WC run on hexagonal ordered CdS₀.₅Se₀.₅ in No. 187 (remark: doubtful: the gap is so narrow that the bands may be crossed or inverted) finished: calculated smallest direct gap = 0.088 eV
PBEsol run on B2 rubidium bromide finished: calculated smallest direct gap = 4.199 eV [experiment: RbBr (rocksalt, Fm-3m): band gap 7.4 eV]
LDA run on trigonal ZrPI in No. 156 finished: calculated smallest direct gap = 1.583 eV
GW (G₀W₀@PBE) run on cubic Na₃OCl in No. 221, cell parameters taken from Na₃OBr finished: calculated smallest direct gap = 3.479 eV
HSE06 run on monoclinic aluminium chloride in No. 12, (001)-plane biaxial strain: +1.5% finished: calculated smallest direct gap = 6.673 eV
PBEsol run on hexagonal Mg₂In₂O₅ in No. 194, (112̄0)-plane biaxial strain: +1% finished: calculated smallest direct gap = 1.496 eV
GW (G₀W₀@PBE) run on Na2SrSnO4 in P-6m2, +1.6% uniaxial strain along [0001] finished: calculated smallest direct gap = 2.709 eV
HSE06@PBE run on WSSe, two-dimensional (2D) nanosheet, +1.6% in-plane biaxial strain finished: calculated smallest direct gap = 1.960 eV
PBEsol+D3(BJ)-ATM run on ZrGeO4 in I-4m2, +3% biaxial strain in the (110) plane finished: calculated smallest direct gap = 3.009 eV
HSE06@PBE run on hexagonal tin carbide in No. 186 finished: calculated smallest direct gap = 1.442 eV
HSE06@PBE run on beta-GaS in P63/mmc, started as P63/mmc finished: calculated smallest direct gap = 2.556 eV [experiment: smallest direct gap 2.92 eV (modulated reflectance at room temperature)]
PBEsol run on cubic SrCd₃F₈ in No. 221, at 2 GPa finished: calculated smallest direct gap = 3.525 eV
B3PW91 run on rhombohedral arsenic triiodide in No. 148, at 1 GPa finished: calculated smallest direct gap = 3.137 eV
PBE run on w-boron nitride in No. 186, uniaxial strain ε = -2% along [112̄0] finished: calculated smallest direct gap = 8.168 eV [experiment: BN (hexagonal layered, P63/mmc): smallest direct gap 6.36 eV (film, 300 K, photocurrent excitation spectroscopy)]
PBE run on cubic hafnia finished: calculated smallest direct gap = 3.798 eV [experiment: HfO2 (phase not stated): smallest direct gap 5.9 eV]
HSE06@PBE run on ZnTe in F-43m finished: calculated smallest direct gap = 1.917 eV [experiment: band gap 2.26 eV (cubic, 300 K)]
GW (G₀W₀@PBE) run on hexagonal ordered Sn₀.₅Si₀.₅O₂ in No. 187 finished: calculated smallest direct gap = 5.901 eV
B3PW91 run on hexagonal ordered Sn₀.₂₅Ge₀.₇₅ in No. 187, (0001)-plane biaxial strain: -2% (remark: doubtful) finished: calculated smallest direct gap = 0.271 eV
PBE0@PBE run on orthorhombic ordered W₀.₂₅Mo₀.₇₅Te₂ in No. 25, (010)-plane biaxial strain: +1% finished: calculated smallest direct gap = 2.000 eV
HSE06 run on cubic Mg₃AsH₃ in No. 221 finished: calculated smallest direct gap = 3.131 eV
PBE run on orthorhombic GeZr₃O₈ in No. 47, cell parameters taken from HfZr₃O₈ finished: calculated smallest direct gap = 1.074 eV
r2SCAN run on MgZn4O5 in R-3m finished: calculated smallest direct gap = 1.828 eV [experiment: Zn0.8Mg0.2O (alloy, Fm-3m): smallest direct gap 4.73 eV (film, abstract says band gap)]
PBEsol run on cubic BaTiO3 in Pm-3m finished: calculated smallest direct gap = 1.872 eV [experiment: band gap 3.41 eV (thermal gap from high-temperature equilibrium conductivity (above 600 C), conductivity minimum vs PO2)]
r²SCANh+D4 run on A-type lanthana finished: calculated smallest direct gap = 5.193 eV [experiment: La2O3 (C-form, Ia-3): optical gap 5.6 eV (film, onset of strong absorption, UV absorption edge)]
revPBE run on Li2TaPO6 in R3 finished: calculated smallest direct gap = 3.780 eV
HSE06@PBE run on monoclinic YGa₃Al₄N₈ in No. 6 finished: calculated smallest direct gap = 3.873 eV
PBE0 run on melilite-type La₂Si₃N₄O₃ finished: calculated smallest direct gap = 5.408 eV
GFN1-xTB (tight binding) run on rhombohedral PbSi₄C₅ in No. 160 finished: calculated smallest direct gap = 2.311 eV
LDA run on Ge3Si3N8 in C2 finished: calculated smallest direct gap = 2.830 eV
GW (G₀W₀@PBE) run on H2CdO2 in P-3m1, +1% biaxial strain in the (0001) plane finished: calculated smallest direct gap = 3.955 eV
LDA run on rhombohedral silver nitrate in No. 167 finished: calculated smallest direct gap = 1.810 eV
HSE06@PBE run on rhombohedral RbBe₂BO₃F₂ in No. 155 finished: calculated smallest direct gap = 7.669 eV [experiment: optical gap 8.18 eV (UV absorption edge)]